According to DFT (r2SCAN), monoclinic ZrO2 has an energy of formation of -3.74 eV/atom. In experiments on it, the formation enthalpy is -3.78 eV/atom (monoclinic, 298 K).
According to r2SCAN+U, NiSO4·H2O (space group C2/c, no. 15) has a lattice constant a of 6.762 Å, a lattice constant b of 7.693 Å, a lattice constant c of 7.409 Å and a cell angle β of 116.82 degrees. In experiments on NiSO4·H2O (C2/c), a = 6.829, b = 7.605, c = 7.463 Å (monoclinic kieserite type (alpha), single crystal, 293 K, C2/c setting, single-crystal XRD, on the paper's own axes).
At the r2SCAN0 level, bixbyite Y2O3 shows an elastic constant C33 of 233 GPa, an elastic constant C44 of 79.2 GPa and an elastic constant C66 of 79.2 GPa. When it is measured, the C44 is 67 GPa (cubic, single crystal, 298 K).
At the revPBE level, xenotime TmPO4 (remark: the highest polar mode's) shows a TO phonon at Γ of 1003 cm⁻¹.
At the B3LYP level, K3GdF6 (space group P21/c) shows a volume of 19.8 Å³/atom.
At the optB88-vdW level, H-phase Ti2CS shows an isotropic shear modulus of 133 GPa, an isotropic Young's modulus of 322 GPa, an isotropic Poisson's ratio of 0.205, an elastic constant C11 of 333 GPa, an elastic constant C12 of 98.4 GPa and an elastic constant C13 of 104 GPa. When it is measured, the shear modulus is 129 GPa (polycrystal, sound velocity), the Young's modulus is 316 GPa (polycrystal) and the Poisson's ratio is 0.16 (ultrasonic pulse-echo sound velocities).
At the G₀W₀@PBE level, cubic spinel ZnGa2O4 (on the r2SCAN structure) shows a calculated band gap of 4.62 eV.
At the PBE0 level, AgVO2(IO3)2 (space group Pccn, no. 56) shows a volume of 14.6 Å³/atom.
According to r2SCAN with independent particles and r2SCAN's gap, cubic KTaO3 (on the r2SCAN structure) has an electronic permittivity of 4.90. In the lab, it shows an electronic permittivity of 4.592.
At the PBE0 level, PtHg intermetallic (space group P4/mmm, no. 123) shows a Debye temperature of 199 K. In the lab, PtHg (tetragonal, P4/mmm) shows a Debye temperature of 206 K (199Hg Mössbauer recoil-free fraction).
According to AM05, Tl2SeO4 (space group Pnma, no. 62) (remark: it relaxed far from the starting structure) has a calculated least direct gap of 3.41 eV.
According to r2SCANh, potassium copper niobium sulfide (K2CuNbS4) (space group Fddd, no. 70) (on the r2SCAN+rVV10 structure) has a calculated least direct gap of 3.09 eV.
According to DFT (LDA), NaCl-type SrSe has a static permittivity of 11.3. When SrSe (Fm-3m) is measured, the static permittivity is 8.5.
According to PBE+D3, gadolinium copper oxide (Gd2CuO4) (space group I4/mmm, no. 139) has a lattice constant a of 3.882 Å and a lattice constant c of 11.831 Å. In experiments on Gd2CuO4 (I4/mmm), a = 3.89, c = 11.85 Å (tetragonal).
At the HLE17 level, marcasite FeTe2 (on the r2SCAN structure) shows a calculated band gap of 0.34 eV. Experiment gives FeTe2 (Pnnm) a band gap of 0.92 eV (thermal gap).
According to BLYP, linnaeite (Co3S4) has an energy of formation of -0.41 eV/atom. Measurements on it find a formation enthalpy of -359 kJ/mol (cubic, 298 K).
According to LAK, galena (PbS) (space group Fm-3m, no. 225) has a lattice constant a of 6.105 Å. Measurements on PbS (Fm-3m) find a = 5.94 Å (295 K, synchrotron X-ray powder diffraction).
At the HSE06+D3 level, europium iridium germanide (EuIrGe3) (space group I4mm, no. 107) shows a spin moment of Eu of 6.87 μB.
At the DFT (r2SCAN) level, K2SO4 (space group Pnma, no. 62) (remark: the highest polar mode's) shows a TO phonon at Γ of 1163 cm⁻¹.
According to r2SCAN+U, cubic Co3O4 has a spin moment of Co of 2.45 μB. As measured, it has an ordered moment of 3.02 μB (normal spinel, for Co).
According to r2SCAN0, Cs2AgBiCl6 double perovskite (space group Fm-3m) has a lattice constant a of 10.804 Å. In experiments on it, a = 10.775 Å (powder X-ray diffraction at room temperature).
At the vdW-DF2 level, MnP-type NiSi (space group Pnma) shows an elastic constant C33 of 180 GPa, an elastic constant C44 of 72.1 GPa and an elastic constant C66 of 86.9 GPa.
According to r2SCAN+D3, C15 CaAl2 (space group Fd-3m) has a volume of 20.8 Å³/atom. Experimentally, it has a volume of 21.49 Å³/atom (diffraction).
At the HSE06+D3 level, rhombohedral Bi2Te3 (space group R-3m, no. 166) shows a static permittivity of 86.7. When it is measured, the static permittivity is 290 (single crystal, in the basal plane, 15 K, far-infrared reflectivity).
At the HSE06+D3 level, half-Heusler HfPdSn (space group F-43m, no. 216) shows a volume of 20.2 Å³/atom. As measured, it has a volume of 20.83 Å³/atom (diffraction).
At the DFT (r2SCAN) level, inverse spinel CoGa2O4 (space group Imma, no. 74) shows a volume of 10.3 Å³/atom.
At the hybrid DFT (HSE06) level, LaOs2 intermetallic (space group P63/mmc, no. 194) shows a lattice constant a of 5.294 Å and a lattice constant c of 9.372 Å. As measured, it has a = 5.419, c = 9.083 Å (MgZn2 type (C14)).
According to r2SCANh, Pb2VO2(SeO3)2Cl (space group P21, no. 4) has a volume of 15.8 Å³/atom. Experiment gives Pb2VO2(SeO3)2Cl (P21) a volume of 15.75 Å³/atom (293 K, diffraction).
According to DFT (r2SCAN), spessartine (Mn3Al2Si3O12) has a spin moment of Mn of 4.32 μB.
At the G₀W₀@r2SCAN, plus r2SCAN's shift by spin-orbit coupling level, defect chalcopyrite HgIn2Te4 (space group I-4, no. 82) (on the r2SCAN+rVV10 structure) shows a calculated band gap of 1.18 eV. Experiment gives HgIn2Te4 (I-4) a band gap of 0.86 eV.
At the AM05 level, elpasolite Cs2AgBiBr6 shows a lattice constant a of 11.309 Å. When Cs2AgBiBr6 (Fm-3m) is measured, a = 11.271 Å (double perovskite).
According to vdW-DF-cx, potassium antimonide (KSb) (space group P21/c, no. 14) has a volume of 37.6 Å³/atom. Measurements on it find a volume of 37.95 Å³/atom (diffraction).